Calculated properties

formula; symmetry; functional; remark; result; measured
AgAlS2; P3m1; HSE06; -; calculated smallest valence-to-conduction band separation at the same k-point 2.97 eV; AgAlS2 (I-42d): band gap 3.13 eV (single crystal, room-temperature gap)
trigonal PbB₂O₃F₂; P31m; HSE06; -; calculated smallest valence-to-conduction band separation at the same k-point 6.94 eV; -
rhombohedral KTlSb₂Te₄; R3̄m; HSE06; -; calculated smallest valence-to-conduction band separation at the same k-point 0.79 eV; -
KAgI2; Cmc21; HSE06; -; "calculated smallest valence-to-conduction band separation at the same k-point 3.36 eV; calculated band gap with SOC 3.12 eV"; -
Hg3Ta2O2F8; P-1; HSE06; -; calculated smallest valence-to-conduction band separation at the same k-point 2.24 eV; -
FeGeSe2; Pc; HSE06; -; calculated smallest valence-to-conduction band separation at the same k-point 1.07 eV; -
orthorhombic sodium fluoride (NaF); Cmcm; r²SCAN+rVV10; -; calculated smallest valence-to-conduction band separation at the same k-point 6.31 eV; NaF (Fm-3m): band gap 11.9 eV
ZrSb2Se5; C2/m; HSE06+D3; -; "calculated smallest valence-to-conduction band separation at the same k-point 0.10 eV; calculated density 5.79 g/cm^3; energy relative to the most stable decomposition products 71 meV/atom"; -
tetragonal Rb₂KInF₆; -; HSE06; -; calculated smallest valence-to-conduction band separation at the same k-point 7.81 eV; -
monoclinic K₂LuScS₄; P2/m; HSE06; -; "calculated smallest valence-to-conduction band separation at the same k-point 3.00 eV; calculated density 3.69 g/cm^3"; -
Rb4UO5; I4; HSE06; -; calculated smallest valence-to-conduction band separation at the same k-point 4.05 eV; -
TlICl; P4/nmm; r²SCAN+rVV10; -; calculated smallest valence-to-conduction band separation at the same k-point 1.47 eV; -
LiIn5Te8; P-42m; HSE06; -; "calculated smallest valence-to-conduction band separation at the same k-point 1.38 eV; calculated band gap with SOC 1.12 eV"; -
orthorhombic CsYZnSe₃; Cmcm; HSE06; -; calculated smallest valence-to-conduction band separation at the same k-point 3.13 eV; optical gap 2.41 eV (orthorhombic, (010) face)
orthorhombic BaCdO₂; Pnma; HSE06; -; calculated smallest valence-to-conduction band separation at the same k-point 2.37 eV; -
h-boron nitride; P6₃/mmc; HSE06; -; calculated smallest valence-to-conduction band separation at the same k-point 5.97 eV; BN (hexagonal (layered), P63/mmc): smallest direct gap 6.42 eV (film, 300 K, photocurrent excitation spectroscopy)
trigonal LiBeGe₂P; P3m1; HSE06; -; calculated smallest valence-to-conduction band separation at the same k-point 1.36 eV; -
stishovite (SiO2); P42/mnm; HSE06; -; calculated smallest valence-to-conduction band separation at the same k-point 7.66 eV; optical gap 8.75 eV (single crystal, 290 K, optical absorption threshold)
rhombohedral CuAlSbI; R3m; HSE06; -; "calculated smallest valence-to-conduction band separation at the same k-point 2.30 eV; calculated density 4.84 g/cm^3"; -
Rb2(N3)I; I4/mmm; HSE06; -; calculated smallest valence-to-conduction band separation at the same k-point 5.71 eV; -
trigonal ZrSn₂O₆; P3̄1m; HSE06; -; calculated smallest valence-to-conduction band separation at the same k-point 5.02 eV; -
tetragonal lithium azide (LiN₃); I4̄m2; HSE06; -; calculated smallest valence-to-conduction band separation at the same k-point 5.55 eV; -
monoclinic AgTmGe₂S₄; Cm; HSE06; 4f levels left out; calculated smallest valence-to-conduction band separation at the same k-point 0.99 eV; -
monoclinic Mg₂TaN₃; C2/c; HSE06; -; calculated smallest valence-to-conduction band separation at the same k-point 2.13 eV; -